Computed values

Compound & Space group & Case & Theory & Remark & Result & experiment \\
\hline
orthorhombic NaBiS2 (sodium bismuth disulfide) & Fdd2, No. 43 & - & DFT (PBEsol) & doubtful: it includes the strain energy of another functional's geometry & energy relative to the P4/mmm structure -66.64 meV/atom & - \\
3C-carborundum & - & +3% [110] uniaxial strain, lateral dimensions fixed & Vashishta (force field) & - & energy relative to the unstrained cell 10.96 meV/atom; uniaxial stress, positive in tension 10.92 GPa & - \\
monoclinic GeSi3 & P21/m, No. 11 & - & GFN1-xTB (tight binding) & without LO-TO splitting & top optical phonon 445 cm⁻¹ & Si0.75Ge0.25 (diamond-type random alloy, Fd-3m): highest zone-centre phonon = 502 cm⁻¹ (film, 300 K, Raman scattering) \\
monoclinic Hf2VTiSi4 & Pm, No. 6 & - & SevenNet-0 (machine-learned potential) & - & lowest optical phonon at the zone centre (negative if imaginary) 81.32 cm⁻¹ & - \\
tetragonal Co15Al4 & P4/mmm, No. 123 & - & SevenNet-l3i5 (machine-learned potential) & - & shear modulus (Hill average) 51.32 GPa; Young's modulus (Hill average) 138.9 GPa; elastic constant C11 186.6 GPa; elastic constant C12 154.8 GPa; elastic constant C13 143.1 GPa; elastic constant C33 173.7 GPa & - \\
tetragonal GaAlP2 & P-4m2, No. 115 & (110) biaxial strain, ε = +2.4% & DFT (PBEsol) & - & strain normal to the (110) plane -2.375 % & - \\
orthorhombic NbW & Cmmm, No. 65 & - & MACE-MPA-0 (machine-learned potential) & - & energy relative to the Cmme structure -14.14 meV/atom & - \\
hexagonal Ti6AlSb & P-6m2, No. 187 & pressure: 7.5 GPa & MACE-MPA-0 (machine-learned potential) & - & volume 16 Å³ per atom & - \\
AlB2-type holmium diboride & - & - & DFT-LDA & - & net moment 1.4 μB per atom & saturation moment per atom = 3.003 μB (single crystal, 2 K, SQUID magnetization at 5 T along the easy axis) \\
PdCo3 & Cmmm & - & RPBE & - & energy of formation 0.1 eV per atom & - \\
Hf2TiC3 & P-3m1 & - & DFT (PBEsol) & - & calculated band gap 0.0 eV & - \\
pyrochlore lutetium hafnate & - & - & DFT (PBEsol) & - & bulk modulus 182 GPa & - \\
trigonal PtS2 (platinum(IV) sulfide) & P-3m1, No. 164 & - & rev-vdW-DF2 & - & energy of formation -0.5 eV per atom & formation enthalpy = -26 kcal/mol (298 K) \\
zinc blende indium(III) nitride & - & under uniaxial strain of +3% in the [110] direction & DFT (PBEsol) & - & density 6.827 g/cm³; mean distance to the nearest neighbour 2.163 Å; shortest distance from In to its first shell of neighbours 2.163 Å; longest distance from In to its first shell of neighbours 2.173 Å; mean transverse strain -0.998 % & unstrained InN (cubic, F-43m): density = 6.97 g/cm³ (X-ray) \\
orthorhombic SnSi2O6 & C222, No. 21 & - & DFT (PBEsol) & - & volume 16 Å³ per atom & - \\
CsCl-type caesium iodide & Pm-3m, No. 221 & (110) biaxial strain, ε = -1.2% & SCAN & - & energy relative to the unstrained cell 1.209 meV/atom; mean in-plane stress, positive in tension -0.335 GPa & - \\
trigonal RhCo & P-3m1, No. 164 & under uniaxial strain of +1% in the [11-20] direction & DFT (PBE) & - & lattice constant a 2.654 Å; lattice constant c 8.370 Å; density 10.46 g/cm³; mean distance to the nearest neighbour 2.521 Å; shortest distance from Rh to its first shell of neighbours 2.584 Å; longest distance from Rh to its first shell of neighbours 2.761 Å & - \\
EuRu2GaAs & I4mm & +1.5% biaxial strain in the (001) plane & DFT (PBE) & doubtful & density of states within about 0.2 eV of the Fermi level 1.145 states/eV per atom; spin polarisation near the Fermi level 59.94 % & - \\
hexagonal CaHgOS & P63mc, No. 186 & (0001) biaxial strain, ε = +1.6% & DFT (PBEsol) & without LO-TO splitting & top optical phonon 504 cm⁻¹ & - \\
trigonal Mo2Ru3 & P-3m1, No. 164 & pressure: 2.5 GPa & DFT (r2SCAN) & - & change in volume -0.836 % & - \\
BiSbS3 & Cm & - & DFT-LDA & - & volume 23 Å³ per atom & - \\
InB7N8 & Amm2 & at 1 GPa & rev-vdW-DF2 & doubtful: the gap is so narrow that the bands may be inverted & mean electron mass 0.56 electron masses & - \\
rhombohedral TiNbCSi & R3m, No. 160 & pressure: 10 GPa & DFT (PBE) & - & density of states within about 0.2 eV of the Fermi level 0.581 states/eV per atom; mean Fermi velocity 4.241 10⁵ m/s & - \\
Na3SbSeS3 & R3m & - & mBJ & - & mean electron mass 1.13 electron masses & - \\
MgZn2O3 & P3m1 & - & BLYP & doubtful: it includes the strain energy of another functional's geometry & energy of formation -2.0 eV per atom & - \\
NbPI & P-6m2 & - & DFT-LDA & - & volume 24 Å³ per atom & - \\
orthorhombic W2Rh3Co3 & Amm2, No. 38 & - & DFT (PBEsol) & - & volume 13 Å³ per atom & - \\
orthorhombic Sr3Co6Ge4P2 & Immm, No. 71 & - & DFT (PBE) & - & net moment 0.1 μB per atom & - \\
trigonal C3Si5 & P3m1, No. 156 & - & DFT (PBE) & - & density 3.111 g/cm³; mean distance to the nearest neighbour 1.897 Å; lattice constant a 2.758 Å; lattice constant c 14.30 Å; mean distance from the C site to its 4 nearest neighbours 1.761 Å & - \\
orthorhombic NiCuB & Fdd2, No. 43 & - & DFT (PBE) & - & net moment 0.0 μB per atom & - \\
monoclinic caustic soda & - & - & r²SCAN+D4 & - & volume 10 Å³ per atom & volume = 10.98 Å³/atom (diffraction) \\
Ni2GeSi & Pmm2 & +2.4% uniaxial strain along [001], other dimensions held & DFT-LDA & - & density of states within about 0.2 eV of the Fermi level 0.320 states/eV per atom; mean Fermi velocity 5.813 10⁵ m/s & - \\